crystal & space group & system & measured & theory & remark & result \\
\hline
ZrTi$_{3}$O$_{8}$ & C222, no. 21 & neutral O vacancy (site 2 of 3), 36-atom simulation cell & - & PBE & doubtful: the moment doesn't fit the electron count, so bands are partly filled on this k-mesh & net spin magnetization integrated over the cell 1.335 Bohr magnetons; maximum spin magnetic moment on a single atom 0.165 Bohr magnetons \\
Sb$_{4}$S$_{3}$Te$_{3}$ & Cm, no. 8 & - & - & MACE-MPA-0+D3(BJ) (machine-learned potential) & without LO-TO splitting & maximum zone-center phonon frequency (no LO-TO splitting) 234 cm⁻¹ \\
Ni$_{3}$Ga$_{4}$(110) slab & C2/m, no. 12 & film thickness 10.9 Å & - & vdW-DF-C09 & - & surface energy γ 1.6 J m-2 \\
wurtzite cadmium sulphide(10$\bar{1}$0) slab & - & film thickness 10.7 Å & CdS (P63mc): ionisation energy 7.26 eV (photoemission) & PBE+D3(BJ) & - & VBM depth below vacuum 5.9 eV \\
ZrSSe & P$\bar{3}$m1, no. 164 & 2D form, 3-layer stack & - & rSCAN & doubtful & VBM depth below vacuum 6.2 eV \\
MnFe3N & R-3m & - & - & PBEsol & - & calculated band gap 0.0 eV \\
ScAl$_{2}$N$_{3}$ & P$\bar{3}$m1, no. 164 & substitutional S on the N site (next to 1 Al and 4 Sc), sublattice concentration 1/18 & - & HSE03 & - & calculated width of the largest electronic gap close to E$_{F}$ 2.405 eV; calculated HOMO-LUMO energy gap ΔE$_{HL}$ 0.000 eV \\
α-LiAlO2 & R-3m & (11-20) surface, 4.2 Å film & - & PBEsol & - & calculated direct gap E$_{g}$,dir 2.482 eV \\
SnSb2Te4 & R-3m & sheet, 2 layers & - & LDA & - & cleavage energy 0.3 J m-2 \\
BaNa2S2 & P-3m1 & neutral S interstitial, 30-atom cell, from the pure elements & - & PET-OMat-S (machine-learned potential) & - & defect formation enthalpy ΔH$_{f}$ 0.6 eV \\
silica & - & thin (110)-oriented layer, around 12 Å in thickness & - & PBE0@PBE & - & VBM depth below vacuum 9.6 eV \\
WMoS3Te & P3m1 & neutral Te-on-S antisite (site 1 of 3), 24-atom cell & - & HSE06@PBE & - & calculated width of the largest electronic gap close to E$_{F}$ 0.902 eV; calculated HOMO-LUMO energy gap ΔE$_{HL}$ 0.902 eV \\
thallium(0001) slab & P6$_{3}$/mmc, no. 194 & film thickness 13.9 Å & Tl (hcp, P63/mmc): work function 3.7 eV & PBE & - & workfunction 3.5 eV \\
wurtzite gallium phosphide(10$\bar{1}$0) slab & - & film thickness 6.6 Å & GaP (F-43m): ionisation energy 5.83 eV (photothreshold) & LDA & - & VBM depth below vacuum 5.4 eV \\
PtPdSi & F-43m & Ag substituting for Pd, 1 in 8 & - & r2SCAN & doubtful & D(E) averaged from about 0.4 eV below to about 0.4 eV above E$_{F}$ 0.386 states/eV per atom \\
wurtzite GaN & P63mc & - & band gap 3.4 eV (2H) & HSE06@PBE & - & calculated width of the largest electronic gap close to E$_{F}$ 2.920 eV; calculated HOMO-LUMO energy gap ΔE$_{HL}$ 2.920 eV \\
SnGeSe$_{2}$ & P4/mmm, no. 123 & - & - & rev-vdW-DF2 & - & density 5.826 g/cm^3; mean nearest-neighbour (NN) spacing 2.917 Å; average bond length from Sn to its 6 closest atoms 2.920 Å; average bond length from Ge to its 6 closest atoms 2.920 Å \\
titanium dioxide & Fd$\bar{3}$m, no. 227 & substitutional Ga on the Ti site, sublattice concentration 1/8 & - & PET-OMat-S (machine-learned potential) & - & substitution energy E$_{sub}$ 5.8 eV \\
Ge7Si3 & Imm2 & - & - & optB86b-vdW & - & calculated width of the largest electronic gap close to E$_{F}$ 0.449 eV; calculated HOMO-LUMO energy gap ΔE$_{HL}$ 0.449 eV \\
W$_{3}$MoSe$_{8}$ & Pmm2, no. 25 & - & - & r2SCANh & - & calculated width of the largest electronic gap close to E$_{F}$ 1.411 eV; calculated HOMO-LUMO energy gap ΔE$_{HL}$ 1.411 eV \\
In$_{4}$TeSe$_{2}$S & P3m1, no. 156 & substitutional Cl on the Se site (site 2 of 2), sublattice concentration 1/8 & - & PBE+D3(BJ) & - & lattice parameter a 4.080 Å; c 16.82 Å; average nearest-neighbor distance at the 3-coordinate dopant site 2.742 Å; ΔV$_{atom}$/V$_{atom}$ -0.015 % \\
zinc oxide & F$\bar{4}$3m, no. 216 & - & ZnO (P63mc): volume 11.90 Å³/atom (293 K, diffraction) & rigid-ion Morse (force field) & - & V/N 12 Å^3/atom \\
beta-InGaO$_{3}$(001) slab & - & film thickness 17.7 Å & - & PBE & doubtful: it includes the strain energy of another functional's geometry & surface energy γ 1.3 J m-2 \\
InGaTe$_{2}$ & R$\bar{3}$m, no. 166 & neutral Ga antisite on the Te site, 28-atom simulation cell & - & r2SCAN & - & mean outward NN displacement Δr around the defect -0.189 Å; maximum host-atom displacement 0.207 Å \\
SnPt$_{3}$S$_{2}$Se$_{6}$ & P2/m, no. 10 & 2D form, layer number N = 1 & - & PBE+D3(BJ) & - & cleavage energy 0.5 J m-2 \\
W$_{2}$Se$_{3}$Te & Cm, no. 8 & neutral Te antisite on the W site (site 2 of 3), 24-atom simulation cell & - & rVV10 & - & mean outward NN displacement Δr around the defect 0.252 Å; maximum host-atom displacement 0.579 Å \\
In2Ga2AlAs5 & Cm & Cd substituting for In (site 1 of 2), 1 in 6 & - & LDA & - & calculated HOMO-LUMO energy gap ΔE$_{HL}$ 0.000 eV \\
Hf$_{3}$ZrO$_{8}$ & Pmm2, no. 25 & neutral O vacancy (site 1 of 6), 24-atom cell, chemical potentials of the pure elements & - & MACE-MPA-0 (machine-learned potential) & - & defect formation enthalpy ΔH$_{f}$ 5.9 eV \\
GaAl$_{7}$ & R$\bar{3}$m, no. 166 & - & - & TPSS & - & D(E) averaged from about 0.4 eV below to about 0.4 eV above E$_{F}$ 0.378 states/eV per atom \\
NiAs-type manganese telluride(11$\bar{2}$0) slab & - & film thickness 8.4 Å & - & LDA & not the ground state; doubtful: it includes the strain energy of another functional's geometry & surface energy γ 0.8 J m-2 \\
tetradymite-type Sb$_{2}$SeTe$_{2}$ & - & 2D form, 2-layer stack & - & HSE06 & - & CBM depth below vacuum 4.3 eV \\
TiMoN$_{2}$(10$\bar{1}$0) slab & P$\bar{3}$m1, no. 164 & film thickness 4.9 Å & - & PBE & - & D(E) averaged from about 0.2 eV below to about 0.2 eV above E$_{F}$ 0.525 states/eV per atom \\